DFT results

When PbFCl-type LaOI (P4/nmm) is calculated with DFT (PBE), the static relative permittivity is 12.0.

When rutile MgF<sub>2</sub> ((001) plane strained biaxially by +2%, remaining dimensions unchanged) is calculated with HSE06@PBE, the calculated band gap E<sub>g</sub> is 8.88 eV. In experiments on unstrained MgF2 (P42/mnm), the band gap is 12.4 eV (reflectance).

When In<sub>2</sub>AlGaO<sub>6</sub> (R3, no. 146) is calculated with DFT (PBE), the a-axis lattice constant is 5.265 Å, the c-axis length is 13.80 Å, the density is 6.353 g/cc, the average nearest-neighbor distance ⟨d<sub>NN</sub>⟩ is 1.976 Å, the shortest In nearest-neighbour distance is 2.134 Å and the maximum distance from In to its first-shell neighbors is 2.290 Å.

We ran DFT (PBE) on Na<sub>2</sub>Al<sub>2</sub>SiSb (P4mm, no. 99) and found that its formation enthalpy is -0.13 eV/atom.

When SnTeO4 (Cmmm) is calculated with DFT-LDA, the formation enthalpy is -1.58 eV/atom.

We ran PBE+D3(BJ) on NbWMo<sub>2</sub>Se<sub>8</sub> (P3m1, no. 156) (biaxially strained by -1% in the (0001) plane) and found that its density of states N(E) averaged over approximately E<sub>F</sub> ± 0.4 eV is 0.227 states/eV per atom, its strain energy per atom is 2.931 meV/atom and its direction-averaged in-plane stress σ<sub>ip</sub> (positive for tension) is -2.239 GPa.

We ran DFT (PBE) on ZrTi2Zn2Sn2 (Fmmm) (-1% biaxial strain in the (010) plane) and found that its a-axis lattice constant is 5.541 Å, its lattice parameter b is 9.628 Å, its c-axis length is 9.682 Å, its density is 7.140 g/cc, its average nearest-neighbor distance ⟨d<sub>NN</sub>⟩ is 2.737 Å and its shortest Ti nearest-neighbour distance is 2.770 Å.

When SnGe<sub>7</sub> (R3, no. 146) (biaxially strained by +3.6% in the (0001) plane) is calculated with DFT (PBE), the a-axis lattice constant is 10.65 Å, the c-axis length is 5.894 Å, the density is 5.400 g/cc, the average nearest-neighbor distance ⟨d<sub>NN</sub>⟩ is 2.559 Å, the shortest Ge nearest-neighbour distance is 2.506 Å and the maximum distance from Ge to its first-shell neighbors is 2.816 Å.

When AsTaBr<sub>8</sub> (P2/m, no. 10) is calculated with r²SCAN+D3(BJ)-ATM, the calculated band gap E<sub>g</sub> is 0.57 eV.

When Ba7CaZr8O24 (Pm-3m) (on the lattice of Sr7CaZr8O24) is calculated with DFT (PBEsol), the calculated band gap E<sub>g</sub> is 3.18 eV.

When Mg2CdZnO4 (Pm) (+0.8% biaxial strain in the (001) plane) is calculated with WC, the calculated minimum direct band gap is 1.152 eV.

We ran LAK on YNb (Cm) and found that its density of states N(E) averaged over approximately E<sub>F</sub> ± 0.2 eV is 0.965 states/eV per atom.

We ran DFT (PBEsol) on CdAs2O6 (P-31m) (+1.5% biaxial strain in the (0001) plane) and found that its a-axis lattice constant is 4.953 Å, its c-axis length is 4.825 Å, its density is 5.803 g/cc, its average nearest-neighbor distance ⟨d<sub>NN</sub>⟩ is 1.915 Å, its shortest O nearest-neighbour distance is 1.864 Å and its maximum distance from O to its first-shell neighbors is 1.864 Å. Experimentally, unstrained CdAs2O6 (PbSb2O6 type, P-31m) has a = 4.83, c = 4.87 Å.

When SnSiO<sub>4</sub> (Cmmm, no. 65) is calculated with vdW-DF-cx, the calculated band gap E<sub>g</sub> is 1.53 eV.

We ran HSE06@PBE on LiAgF<sub>2</sub> (Pmn2<sub>1</sub>, no. 31) and found that its calculated band gap E<sub>g</sub> is 2.94 eV.

We ran DFT (PBE) on a freestanding sheet of AgInI<sub>2</sub> and found that its valence band maximum below the vacuum level is 5.59 eV.

We ran r2SCAN meta-GGA on KNaAl<sub>2</sub>Te<sub>4</sub> (I422, no. 97) (remark: doubtful) and found that its harmonic average of the effective mass of holes over crystal directions is 0.575 m₀.

We ran DFT (PBEsol) on NaBiS2 (C2/m) and found that its density is 5.240 g/cc and its average nearest-neighbor distance ⟨d<sub>NN</sub>⟩ is 2.841 Å.

When BiRuO<sub>3</sub> (R3c, no. 161) (biaxially strained by -3.6% in the (0001) plane) is calculated with DFT (PBE), the cell volume per atom is 12.6 Å³/atom.

When FeHf<sub>2</sub>O<sub>5</sub> (Cmcm, no. 63) is calculated with PBE+U, the formation enthalpy is -3.38 eV/atom.

We ran vdW-DF2 on a sheet of ZrSSe and found that its valence band maximum below the vacuum level is 6.21 eV.

We ran PBEsol+D3 on NaCsGeBr<sub>6</sub> (F-43m, no. 216) (remark: doubtful) and found that its G<sub>H</sub> is 6.47 GPa, its Hill Young's modulus E<sub>H</sub> is 17.32 GPa, its second-order elastic constant C<sub>11</sub> is 35.57 GPa, its second-order elastic constant C<sub>12</sub> is 9.00 GPa, its second-order elastic constant C<sub>44</sub> is 3.81 GPa and its VRH Poisson's ratio is 0.338.

When YInGa<sub>2</sub>O<sub>6</sub> (R3, no. 146) is calculated with MACE-MPA-0 (machine-learned potential), the second-order elastic constant C<sub>44</sub> is 60.29 GPa, the VRH Poisson's ratio is 0.326, the isotropic aggregate V<sub>P</sub> is 6.391 km s⁻¹, the transverse elastic wave velocity in the polycrystal is 3.247 km s⁻¹ and the Debye temperature from elastic constants is 473.2 K.

When a freestanding sheet of BiSb<sub>3</sub>Te<sub>6</sub> (+1% in-plane biaxial strain) is calculated with DFT (PBE), the conduction band minimum below the vacuum level is 4.54 eV.